Computed values

crystal	space group	case	measured	theory	remark	result
orthorhombic CuGeO3	-	As on the O site (As_O) (3-fold site), sublattice concentration 1/18	undoped CuGeO3 (orthorhombic chain germanate, Pmma): band gap 3.5 eV (optical absorption)	HSE06+D3(BJ)	not the ground state; doubtful	computed largest eigenvalue gap in the neighborhood of the Fermi level 1.337 eV
Ca3SiO4Br2	No. 2	-	-	MACE-MPA-0 (machine-learned potential)	without LO-TO splitting	highest-frequency Γ mode without LO–TO splitting 919 cm^-1
Ti2Mo3S10	Cm	sheet, 1 layer	-	r²SCAN+D3(BJ)	-	ΔE_f -1.09 eV atom⁻¹
NbV2W3Mo6 intermetallic	No. 65	(0 1 0) surface plane, 9.4-Å-thick slab	-	DFT (r2SCAN)	-	vacuum work function 4.17 eV